Computed values

Experimentally, Lu1 O4 Ta1 (phase not stated) has a density of 9.75 g/cm³. According to DFT (r2SCAN), Lu1 O4 Ta1 (#88) has a calculated density of 9.80 g/cm3, an E_compound − E_competing phases of 14 meV atom⁻¹ and a cohesive energy (E_coh) of 7.45 eV per atom. As measured, BaSi2B2O8 (Pnma) has a volume of 11.57 Å³/atom (diffraction). At the DFT (r2SCAN) level, maleevite (BaSi2B2O8) shows a volume of 11.7 A^3/atom. At the r²SCAN+rVV10 level, B1 Rb3 S3 (#14) shows a theoretical bandgap of 2.97 eV. At the DFT (r2SCAN) level, B1 N1 Ni2 Np1 (#63) shows a calculated density of 11.12 g/cm3, an E_compound − E_competing phases of -24 meV atom⁻¹, a cohesive energy (E_coh) of 5.77 eV per atom and a DOS(EF) of 0.68 per eV per atom. At the DFT (r2SCAN) level, Bi1 F7 Hf1 (#4) shows a calculated density of 5.90 g/cm3 and a cohesive energy (E_coh) of 5.05 eV per atom. According to DFT (PBE), Hf2 Li1 Mg1 Sb2(111) (#115) has a surface energy σ of 0.60 J/m². According to DFT (r2SCAN), F4 La1 O2 Ta1 (#176) has a magnetization M of 0.00 μB per atom. At the DFT (PBE) level, Cs4LiSiO4 (I-4) shows a magnetization M of 0.00 μB per atom. At the DFT (r2SCAN) level, TmB2C2 (P4/mbm) shows a ΔHf of -0.53 eV per atom. At the DFT (r2SCAN) level, Mg2 Sc1 (#65) shows a ΔHf of -0.03 eV per atom. At the DFT (r2SCAN) level, KSrBi2O6 (P21/m) shows a ΔHf of -1.65 eV per atom. According to r²SCAN ΔSCF with a full core hole, the Si–NH–Si dimer with H2N on the left and NH2 on the right at −2% applied strain has a N 1s chemical shift of 0.30 eV.